crystal  symmetry  case  functional  remark  result  observed
Hf4ZrSe10  P-3m1  -0.8% biaxial strain in the (0001) plane  r²SCAN+D3(BJ)  -  lattice constant a 3.722 Å; unit-cell parameter c 31.07 Å; density 7.104 g/cm^3; mean nearest-neighbour distance 2.661 Å; shortest Se–neighbor distance in the first coordination shell 2.657 Å; largest Se–ligand distance in the first coordination shell 2.676 Å  -
hexagonal GaSn  #194  -  WC  without LO-TO splitting  ω<sub>max</sub>(Γ) 149 cm-1  -
Hg3Zn  I4/mmm  -  DFT-PBEsol  -  volume per atom 21.0 Å³/atom  -
elemental gallium-II  #220  -1.5% uniaxial strain along [110]  DFT-PBE  -  volume per atom 18.9 Å³/atom  unstrained Ga (Cmcm): volume = 18.63 Å³/atom (220 K, diffraction)
monoclinic Bi<sub>4</sub>AsO<sub>4</sub>Br  #12  -2% uniaxial strain along [100]  SevenNet-0 (machine-learned potential)  -  total energy per atom referenced to zero strain 1.577 meV/atom; stress along the uniaxial loading direction (positive for tension) -1.242 GPa  -
trigonal ZrWC  #156  -2.25% biaxial strain in the (11-20) plane  RPBE  -  near-Fermi-level density of states (DOS, window half-width ≈ 0.2 eV) 0.550 states/eV per atom; mean Fermi speed 2.315 10⁵ m/s  -
Ta3VO10  Pm  at 3 GPa  WC  -  calculated band-gap energy 1.21 eV  -
monoclinic Fe<sub>3</sub>IrPt<sub>3</sub>Ni  #10  -  MACE-MPA-0 (machine-learned potential)  without LO-TO splitting  ω<sub>max</sub>(Γ) 253 cm-1  -
rock-salt SiC  Fm-3m  -  PET-OMAD-S (machine-learned potential)  doubtful: it includes the strain energy of another functional's geometry  total-energy difference E − E_Pmm2 -385.9 meV/atom  -
cubic perovskite lead(II) zirconate  -  -  DFT-r2SCAN  -  volume per atom 14.4 Å³/atom  PbZrO3 (Pbam): volume = 14.27 Å³/atom (100 K, diffraction)
orthorhombic TiSi<sub>2</sub>O<sub>6</sub>  #21  on the lattice of SnSi2O6  DFT-PBE  -  m<sub>h</sub>* (harmonic average over directions) 2.268 m0  -
hexagonal MoReTe<sub>4</sub>  #187  at 1 GPa  rev-vdW-DF2  -  volume per atom 24.8 Å³/atom  -